compound	symmetry	system	expt.	theory	average volume per atom [Å³/atom]
SnGeO4	I41/a	-	-	DFT-PBEsol	10
rhombohedral ordered Sc$_{0.5}$In$_{0.5}$N	R3m	+0.75% uniaxial strain parallel to [11$\bar{2}$0]	-	DFT-PBEsol	15
tetragonal ordered Cs$_{0.5}$Na$_{0.5}$I	P4/mmm	-	-	PET-OMAD-S (machine-learned potential)	47
CsCl-type NiAl	-	at 5 GPa	NiAl (Pm-3m) at ambient pressure: volume 11.96 Å³/atom (diffraction)	DFT-PBEsol	11
orthorhombic W$_2$CSi	Pmm2	-	-	DFT (r2SCAN)	13
trigonal IrCuAl$_3$	P3m1	-	-	DFT-PBEsol	15
niccolite (NiAs)	-	-	volume 14.07 Å³/atom (diffraction)	DFT-PBE	15
antiperovskite Sr$_3$NBi	-	-	-	PET-OMAD-S (machine-learned potential)	28
cubic Na	Im$\bar{3}$m	at 8 GPa	Na (Im-3m) at ambient pressure: volume 37.71 Å³/atom (5 K, diffraction)	PET-OMAD-S (machine-learned potential)	23
bct Sn	I4/mmm	-	volume 29.51 Å³/atom (diffraction)	DFT-PBEsol	26
C15 SrRh$_2$	-	-	-	MACE-MPA-0 (machine-learned potential)	20
tetragonal ordered Hf$_{0.5}$Ti$_{0.5}$N	P4/mmm	1/1 superlattice	-	DFT-PBEsol	10
hexagonal Ti$_2$InC	P6$_3$/mmc	at 2.5 GPa	-	PET-OMAD-S (machine-learned potential)	14
Ge3C	P-4m2	-	-	DFT (r2SCAN)	17
cubic TiC	-	-1.6% biaxial strain parallel to (001)	unstrained TiC (Fm-3m): volume 10.13 Å³/atom (diffraction)	MEAM (force field)	11
cubic Zn$_2$C	Fm$\bar{3}$m	-	-	r2SCAN+rVV10	11
hexagonal BN	P$\bar{6}$m2	-	BN (F-43m): volume 5.91 Å³/atom (diffraction)	rev-vdW-DF2	9
cubic InB$_3$P$_4$	P$\bar{4}$3m	-	-	DFT-PBEsol	15
zinc blende ZnSe	-	-2.4% uniaxial strain parallel to [001]	unstrained ZnSe (F-43m): volume 22.55 Å³/atom (diffraction)	PET-OMAD-S+D3(BJ) (machine-learned potential)	22
trigonal SrGaGeH	P3m1	-	-	WC	19
fcc Ag	-	at 20 GPa	Ag (Fm-3m) at ambient pressure: volume 17.06 Å³/atom (diffraction)	SCC-DFTB (tight binding)	17
B2 AuZn	Pm$\bar{3}$m	-	volume 15.58 Å³/atom (diffraction)	DFT-PBE	16
trigonal TiTaC	P3m1	-	-	DFT-PBE	13
tetragonal ordered Sn$_{0.5}$Si$_{0.5}$O$_2$	I4$_1$md	-	-	rigid-ion Morse (force field)	10